Formula	Symmetry	System	measured	Theory	Remark	Computed bandgap [eV]
Mo6Ti (100) surface	Fmmm	d_slab = 7.8 Å	-	HSE06	-	0.00
AgCl3Mg (11-20) surface	R-3	d_slab = 13.0 Å	-	GGA-PBEsol	-	2.85
Fe2O7P2 (010) surface	C2/m	d_slab = 11.9 Å	-	HSE06	doubtful: the cells may differ in a second way, such as a distortion that only some of them made, so their differences needn't come from the stated change	3.52
FeMn2Ni	I-4m2	-	-	PBEsol+DMFT	-	0.00
Sc2SnZn2 (100) surface	P4/mbm	d_slab = 6.8 Å	-	LDA	-	0.00
Ag3Hg2In3Te8	P-4	-	-	HISS	-	1.03
LaO3Sc (11-20) surface	P-6m2	d_slab = 11.9 Å	bulk LaO3Sc (Pnma): band gap 6.0 eV (onset of optical conductivity)	HISS	-	2.40
BaSrHfS4	P21/m	-	-	GGA-PBEsol	-	2.27